Computed values

| Formula | Space group | System | experiment | Functional | Volume [Å³/atom] |
|---|---|---|---|---|---|
| SiGe | C2/c, No. 15 | 1 GPa | - | MACE-MPA-0 (machine-learned potential) | 21 |
| rock-salt InN | Fm-3m, No. 225 | - | InN (P63mc): volume = 15.39 Å³/atom (diffraction) | LDA | 12 |
| rock-salt GaAs | Fm-3m | - | GaAs (F-43m): volume = 22.59 Å³/atom (diffraction) | PBE | 20 |
| CdSnO3 | R32 | +1.6% biaxial strain in the (11-20) plane | - | CHGNet 0.3.0 (machine-learned potential) | 14 |
| Nb3VO8 | P2/m | -4.5% biaxial strain in the (001) plane | - | PBE | 11 |
| AsTaO4 | Cmmm | at 4.5 GPa | - | LDA | 12 |
| Ta4N5 | I4/m | +2% biaxial strain in the (110) plane | - | SevenNet-l3i5 (machine-learned potential) | 12 |
| GeSi2O6 | C2, No. 5 | under uniaxial strain of +2% in the [001] direction | - | r²SCAN | 13 |